Formula	Space group	System	Method	Remark	Result	measured
monoclinic SbSe2	C2/m	+1% biaxial strain in the (001) plane	PET-OMAD-S+D3(BJ) (machine-learned potential)	-	volume 25 Å³ per atom	-
BaSrGe4O6	Amm2	-	r²SCAN	-	calculated band gap 1.5 eV	-
orthorhombic Sc6Zn5Al	Cmmm	-	PET-MAD-S 1.6 (machine-learned potential)	-	formation energy -0.5 eV per atom	-
CsZnCdBO3Cl2	R3	at 0.5 GPa	LDA	-	calculated smallest direct gap 3.551 eV	-
tetragonal BaNi2As2	I4/mmm	-	LDA	-	calculated band gap 0.0 eV	band gap 0 eV (metallic, no gap)
rhombohedral Al6NAs5	R3	-	PBEsol	-	volume 20 Å³ per atom	-
CuPt4Ni3	I4/mmm	-	r²SCAN	-	density of states within about 0.2 eV of the Fermi level 0.836 states/eV per atom; spin polarisation near the Fermi level -56.21 %; shear modulus (Hill average) 91.86 GPa; Young's modulus (Hill average) 242.9 GPa; elastic constant C11 327.1 GPa; elastic constant C12 181.9 GPa	-
rutile vanadium(IV) oxide	P42/mnm	-	HSEsol	-	net magnetic moment 0.3 μB per atom	-
rhombohedral ScCuOTe	R-3m	-	SevenNet-0 (machine-learned potential)	-	volume 17 Å³ per atom	-
orthorhombic VMo4Sn	Cmmm	at 1.5 GPa	r²SCAN	-	lattice constant a 4.419 Å; lattice constant b 13.20 Å; lattice constant c 3.270 Å; density 9.638 g/cm³; mean distance to the nearest neighbour 2.713 Å; shortest distance from Mo to its first shell of neighbours 2.693 Å	-
monoclinic Te2AsPCl2	Cm	-	HSE06+D3(BJ)	-	calculated band gap 1.3 eV	-
triclinic Li2BeSiTe4	P1	-	PBEsol	-	volume 28 Å³ per atom	-
monoclinic CsKI2O6	Pm	+1.5% biaxial strain in the (001) plane	r²SCAN	-	volume 19 Å³ per atom	-
tetragonal SmTi2FeN	P4/mmm	at 3 GPa	PBEsol	-	volume 15 Å³ per atom	-
La2PtAs2	P63/mmc	-	HSE06	-	density of states within about 0.2 eV of the Fermi level 0.094 states/eV per atom	-
C10H8I2N2Pt	C2/c	-	rVV10	doubtful	mean electron effective mass 2.74 electron masses	-
monoclinic SiSe2 (silicon(IV) selenide)	P21/c	-	evGW0@PBEsol	-	calculated smallest direct gap 3.996 eV	-
cubic Ba2UNiO6	Fm-3m	-	CHGNet 0.3.0 (machine-learned potential)	-	longitudinal speed of sound in a polycrystal 4.765 km/s; transverse speed of sound in a polycrystal 2.385 km/s; elastic Debye temperature 323.8 K	-
triclinic C6H5ClN2	P-1	-	r²SCAN+D4	-	calculated band gap 2.6 eV	-
La3FeGaS7	P63	spins alternating (0001) planes	PBEsol	-	volume 22 Å³ per atom	La3FeGaS7 (P63): volume 22.52 Å³/atom (173 K, diffraction)
trigonal ordered SnS0.5Se1.5	P3m1	on the lattice of W2SSe3	r²SCAN+D3(BJ)	-	calculated band gap 0.0 eV	-
Te3Se4	C2/m	at 3 GPa	r²SCAN+D3(BJ)	-	volume 27 Å³ per atom	-
BaCaAg2As2	P-3m1	+1.5% uniaxial strain along [11-20]	GW (G0W0 from HSE06)	-	calculated smallest direct gap 0.423 eV	-
triclinic C26H26S2	P-1	at 4 GPa	r²SCAN+D3(BJ)	-	longest distance from C to its first shell of neighbours 1.493 Å; change in volume -16.84 %	-